Calculated properties

PET-MAD-S 1.6 (machine-learned potential) run on β-quartz silica, (0001) biaxial strain, ε = -2% finished: elastic strain energy = 4.862 meV/atom, mean biaxial stress (tension positive) = -2.839 GPa
GGA-PBE run on Ni3CoSi8 in No. 47 (remark: doubtful) finished: density of states within about 0.4 eV of the Fermi energy = 0.215 states/eV per atom
HSE06@PBE run on W2Se3Te in P3m1, -2% uniaxial strain along [11-20] finished: calculated band-gap energy = 1.27 eV
PBE+D3(BJ) run on zinc selenide in No. 129 finished: calculated direct band gap = 1.552 eV; vs experiment: ZnSe (F-43m): band gap 2.69 eV
r2SCAN+D3(BJ)-ATM run on HgSrPI in No. 25 finished: electron effective mass m* = 0.30 m₀
LDA run on FeVP2S6 in No. 5, (001) biaxial strain, ε = +1% finished: highest spin magnetic moment among all atomic sites = 2.978 μB
r²SCAN run on mu-Fe6Ta7 finished: net spin moment = 0.73 μB per atom
GFN1-xTB (tight binding) run on ordered W0.5Mo0.5S2, free-standing 2D crystal, uniaxially strained in-plane by +1.5%, normal to a shortest lattice vector, remaining dimensions unchanged finished: calculated direct band gap = 1.651 eV
rev-vdW-DF2 run on PtSiCSn in No. 156, external pressure of 3 GPa finished: calculated band-gap energy = 0.00 eV
LDA run on Co3RuSi4 in No. 146, (0001) biaxial strain, ε = +1.5% finished: calculated band-gap energy = 0.00 eV
rVV10 run on AlB2As3 in No. 156, (0001) biaxial strain, ε = +0.8% finished: mean atomic volume = 18.1 Å^3/atom
GGA-PBE run on ZnCdMgO3 in No. 8, (001) biaxial strain, ε = -3% finished: longest Zn–neighbour distance in the first coordination sphere = 2.021 Å, out-of-plane strain normal to (001) = 3.059 %
revPBE run on niobium in No. 229 finished: mean atomic volume = 18.3 Å^3/atom; vs experiment: volume 17.98 Å³/atom (diffraction)
revPBE run on Ni4CoSi10 in No. 166 finished: density of states within about 0.4 eV of the Fermi energy = 0.249 states/eV per atom
r²SCAN run on OsCrO6 in No. 127, (001) biaxial strain, ε = +1% finished: length of lattice vector a = 5.142 Å, c = 7.330 Å, mass density = 5.796 g/cc, average nearest-neighbor distance ⟨dNN⟩ = 1.833 Å, out-of-plane strain normal to (001) = -0.086 %
GGA-PBEsol run on aluminum nitride in No. 225 (remark: doubtful: it includes the strain energy of another functional's geometry) finished: energy difference ΔE with respect to the wurtzite phase = 105.0 meV/atom
GGA-PBE run on SnLa2CaO6 in No. 14 finished: E_form = -2.74 eV atom⁻¹
GLLB-SC run on rhombohedral molybdenum disulfide, (0001) biaxial strain, ε = -2% finished: calculated band-gap energy = 1.29 eV
Tersoff (force field) run on ordered Ge0.3Si0.7 in No. 8 finished: GH = 54.28 GPa, Young's modulus (Voigt–Reuss–Hill average) = 135.8 GPa, isotropic Poisson ratio (VRH) = 0.251, HV (empirical estimate) = 8.196 GPa, polycrystalline longitudinal sound velocity = 7.015 km s⁻¹, polycrystalline shear wave velocity = 4.047 km s⁻¹
r²SCAN run on KNbO3 in Pm-3m (remark: doubtful: it includes the strain energy of another functional's geometry) finished: energy per atom referenced to the R3m structure = 7.30 meV/atom
SevenNet-l3i5 (machine-learned potential) run on 15R-silicon carbide finished: mean atomic volume = 10.5 Å^3/atom; vs experiment: SiC (P3m1): volume 10.34 Å³/atom (diffraction)
GGA-PBE run on Al2GaF9 in No. 164 finished: E_form = -3.21 eV atom⁻¹
LDA run on ZnAuMn6N2 in No. 123 (remark: doubtful) finished: density of states within about 0.2 eV of the Fermi energy = 0.970 states/eV per atom
SevenNet-0 (machine-learned potential) run on ordered In0.25Ga0.75N in No. 221 finished: polycrystalline longitudinal sound velocity = 7.489 km s⁻¹, polycrystalline shear wave velocity = 3.958 km s⁻¹, θD from elastic constants = 594.0 K